ScB3N4 (P-6m2) was studied in PBE+D3(BJ), where its theoretical density equals 2.624 g/cm3, its mean nearest-neighbour (NN) spacing equals 1.645 Å, its cell length a equals 2.849 Å, its c equals 12.01 Å and its average distance from the Sc site to its 3 nearest neighbors equals 1.645 Å.
Within DFT (PBE), K2SbNbO6 (Fm-3m) is found to have a theoretical density of 4.959 g/cm3, a mean nearest-neighbour (NN) spacing of 2.172 Å, a cell length a of 8.046 Å and an average distance from the Sb site to its 6 nearest neighbors of 2.021 Å.
Within DFT (PBEsol), GeO₄Si (Cmmm, #65) is found to have a theoretical density of 5.239 g/cm3, a mean nearest-neighbour (NN) spacing of 1.815 Å, a cell length a of 6.084 Å, a b-axis lattice constant of 6.140 Å, a c of 2.795 Å and an average distance from the Ge site to its 6 nearest neighbors of 1.886 Å.
FePd₂Pt intermetallic (Fmmm, #69) (magnetic moments reversed on every other (001) plane) was studied in DFT (PBE), where its theoretical density equals 13.08 g/cm3 and its mean nearest-neighbour (NN) spacing equals 2.708 Å.
Ba₄KOP₃ (I4/mcm, #140) was studied in DFT (PBE), where its theoretical density equals 4.295 g/cm3, its mean nearest-neighbour (NN) spacing equals 2.677 Å, its cell length a equals 8.262 Å, its c equals 15.80 Å and its mean distance between the P site and its first-shell neighbors equals 3.545 Å.
Within DFT (PBEsol), CaPbZr2O6 (P4mm) is found to have a theoretical density of 6.142 g/cm3, a mean nearest-neighbour (NN) spacing of 2.109 Å, a cell length a of 4.074 Å, a c of 8.561 Å and a min. NN distance for Pb of 2.544 Å.
Within DFT (PBE), manganese cadmium tin oxide (MnCdSn₂O₆) (R3, #146) is found to have a theoretical density of 6.404 g/cm3, a mean nearest-neighbour (NN) spacing of 2.104 Å, a cell length a of 5.497 Å, a c of 14.89 Å and an average distance from the Mn site to its 6 nearest neighbors of 2.243 Å.
potassium tantalum oxide (KTaO₃) (Pnma, #62) was studied in DFT (r2SCAN), where its theoretical density equals 5.848 g/cm3, its mean nearest-neighbour (NN) spacing equals 2.067 Å, its cell length a equals 5.194 Å, its b-axis lattice constant equals 12.39 Å, its c equals 4.729 Å and its average distance from the K site to its 4 nearest neighbors equals 2.543 Å. In the lab, KTaO3 (cubic perovskite, Pm-3m) shows a density of 7.022 g/cm³ (calculated from crystal structure).
Within DFT (PBE), Ge₂HfO₈Si (P3, #143) is found to have a theoretical density of 3.333 g/cm3, a mean nearest-neighbour (NN) spacing of 1.716 Å, a cell length a of 5.402 Å, a c of 9.458 Å and an average distance from the Hf site to its 4 nearest neighbors of 1.937 Å.
Within PBE+D3(BJ), F₄H₄NSc (I4/mcm, #140) is found to have a theoretical density of 2.255 g/cm3, a mean nearest-neighbour (NN) spacing of 1.520 Å, a cell length a of 5.521 Å, a c of 13.43 Å and an average distance from the Sc site to its 6 nearest neighbors of 2.020 Å.
MgSnP2 (I-42d) was studied in DFT (PBEsol), where its theoretical density equals 3.427 g/cm3, its mean nearest-neighbour (NN) spacing equals 2.521 Å, its cell length a equals 5.889 Å, its c equals 11.46 Å and its average distance from the Mg site to its 4 nearest neighbors equals 2.538 Å.
gold aluminum chloride (AuAlCl₄) (R3̄m, #166) was studied in PBE+D3(BJ), where its theoretical density equals 4.763 g/cm3, its mean nearest-neighbour (NN) spacing equals 2.577 Å, its cell length a equals 3.711 Å, its c equals 32.07 Å and its average distance from the Cl site to its 3 nearest neighbors equals 2.577 Å.
SbNbO4 (P-6m2) was studied in PBE+D3(BJ), where its theoretical density equals 5.931 g/cm3, its mean nearest-neighbour (NN) spacing equals 2.130 Å, its cell length a equals 3.056 Å, its c equals 9.647 Å and its average distance from the O site to its 3 nearest neighbors equals 2.130 Å. In experiments on SbNbO4 (stibiocolumbite, Pna21), the density is 5.728 g/cm³ (calculated from X-ray cell).
Within PBE+D3(BJ), CaIMgP (R3m, #160) is found to have a theoretical density of 3.582 g/cm3, a mean nearest-neighbour (NN) spacing of 2.796 Å, a cell length a of 4.107 Å, a c of 21.16 Å and an average distance from the I site to its 6 nearest neighbors of 3.280 Å.
Within DFT (PBEsol), yttrium scandium nitride (YSc₂N₃) (C2/m, #12) is found to have a theoretical density of 5.008 g/cm3, a mean nearest-neighbour (NN) spacing of 2.264 Å, a cell length a of 5.640 Å, a b-axis lattice constant of 9.772 Å, a c of 5.635 Å and an interaxial angle β in the conventional cell of 109.5 °.
Li2PbO2 (C2/c) was studied in DFT (PBE), where its theoretical density equals 5.587 g/cm3, its mean nearest-neighbour (NN) spacing equals 1.906 Å, its cell length a equals 7.594 Å, its b-axis lattice constant equals 8.844 Å, its c equals 5.845 Å and its interaxial angle β in the conventional cell equals 130.0 °.
Within DFT (PBE), TiP (Fm-3m) is found to have a theoretical density of 4.224 g/cm3, a mean nearest-neighbour (NN) spacing of 2.493 Å, a cell length a of 4.986 Å and an average distance from the P site to its 6 nearest neighbors of 2.493 Å. In experiments on TiP (P63/mmc), the density is 4.269 g/cm³ (X-ray).
PtMn (P4/mmm) was studied in DFT (PBE) (remark: not the ground state), where its theoretical density equals 13.72 g/cm3, its mean nearest-neighbour (NN) spacing equals 2.715 Å, its cell length a equals 2.949 Å, its c equals 3.479 Å and its average distance from the Pt site to its 8 nearest neighbors equals 2.715 Å. Experimentally, it has a = 2.83, c = 3.66 Å (diffraction).
Within DFT (r2SCAN), WTaCSi (R3m) is found to have a theoretical density of 12.41 g/cm3, a mean nearest-neighbour (NN) spacing of 2.272 Å, a cell length a of 3.104 Å, a c of 19.49 Å and an average distance from the Ta site to its 3 nearest neighbors of 2.169 Å.
Li2PdO2 (Immm) was studied in DFT (PBEsol), where its theoretical density equals 4.934 g/cm3, its mean nearest-neighbour (NN) spacing equals 1.947 Å, its cell length a equals 2.997 Å, its b-axis lattice constant equals 3.760 Å, its c equals 9.097 Å and its average distance from the Li site to its 2 nearest neighbors equals 1.926 Å. In experiments on it, the density is 4.85 g/cm³ (Li2CuO2 type, single crystal, X-ray density, single-crystal X-ray diffraction) and a = 2.975, b = 3.74, c = 9.354 Å (diffraction, on the paper's own axes).
Within DFT (PBEsol), aluminum antimonide (AlSb) is found to have a theoretical density of 4.236 g/cm3, a mean nearest-neighbour (NN) spacing of 2.665 Å, a cell length a of 6.156 Å and an average distance from the Al site to its 4 nearest neighbors of 2.665 Å. In experiments on AlSb (F-43m), the density is 4218 kg/m³ (298 K) and a = 6.135 Å (zinc blende).
Cl₂NbP₂Sb (P6̄m2, #187) was studied in PBE+D3(BJ), where its theoretical density equals 4.827 g/cm3, its mean nearest-neighbour (NN) spacing equals 2.633 Å, its cell length a equals 3.202 Å, its c equals 13.46 Å and its average distance from the Cl site to its 3 nearest neighbors equals 2.544 Å.
GePd₂Ru₂Si (P6̄m2, #187) was studied in DFT (PBEsol), where its theoretical density equals 10.41 g/cm3, its mean nearest-neighbour (NN) spacing equals 2.499 Å, its cell length a equals 4.170 Å, its c equals 5.463 Å and its average distance from the Ru site to its 14 nearest neighbors equals 2.763 Å.
Within PBE+D3(BJ), S₂Te₂WZr (P6̄m2, #187) is found to have a theoretical density of 7.653 g/cm3, a mean nearest-neighbour (NN) spacing of 2.690 Å, a cell length a of 3.282 Å, a c of 13.83 Å and an average distance from the Zr site to its 6 nearest neighbors of 2.943 Å.
gold copper arsenide (AuCu₃As₂) (P4̄m2, #115) was studied in DFT (LDA), where its theoretical density equals 10.10 g/cm3, its mean nearest-neighbour (NN) spacing equals 2.456 Å, its cell length a equals 3.827 Å, its c equals 6.033 Å and its average distance from the Au site to its 12 nearest neighbors equals 2.667 Å.
CSi₉ (Cm, #8) was studied in DFT (PBE), where its theoretical density equals 2.426 g/cm3, its mean nearest-neighbour (NN) spacing equals 2.192 Å, its cell length a equals 12.30 Å, its b-axis lattice constant equals 3.709 Å, its c equals 9.124 Å and its interaxial angle β in the conventional cell equals 119.5 °.
Within DFT (PBEsol), WMoSe6 (Amm2) is found to have a theoretical density of 5.298 g/cm3, a mean nearest-neighbour (NN) spacing of 2.330 Å, a cell length a of 9.325 Å, a b-axis lattice constant of 6.822 Å, a c of 7.426 Å and a mean distance between the Se site and its first-shell neighbors of 2.364 Å.
Within DFT (PBEsol), B2 RuTa is found to have a theoretical density of 15.15 g/cm3, a mean nearest-neighbour (NN) spacing of 2.718 Å, a cell length a of 3.138 Å and an average distance from the Ta site to its 8 nearest neighbors of 2.718 Å. As measured, it has a = 3.187 Å (diffraction). As measured, RuTa (L1_0, P4/mmm) has a density of 14.83 g/cm³.
Within DFT (r2SCAN), InSbSeTe (Ima2, #46) is found to have a theoretical density of 5.785 g/cm3, a mean nearest-neighbour (NN) spacing of 2.886 Å, a cell length a of 7.597 Å, a b-axis lattice constant of 7.675 Å, a c of 8.727 Å and an average distance from the Sb site to its 4 nearest neighbors of 2.936 Å.
Within DFT (LDA), WZ AlAs is found to have a theoretical density of 3.796 g/cm3, a mean nearest-neighbour (NN) spacing of 2.435 Å, a cell length a of 3.971 Å, a c of 6.529 Å and an average distance from the Al site to its 4 nearest neighbors of 2.437 Å. Experiment gives AlAs (cubic, F-43m) a density of 3.76 g/cm³ (300 K).
Within DFT (PBEsol), HoPtBi intermetallic (P4₂/mmc, #131) is found to have a theoretical density of 12.36 g/cm3 and a mean nearest-neighbour (NN) spacing of 2.921 Å.
Within DFT (PBEsol), cubic BiNa₃ is found to have a theoretical density of 4.211 g/cm3, a mean nearest-neighbour (NN) spacing of 3.290 Å, a cell length a of 7.597 Å and an average distance from the Bi site to its 8 nearest neighbors of 3.290 Å. Experimentally, BiNa3 (hexagonal, P63/mmc) has a density of 3.7 g/cm³ (calculated density).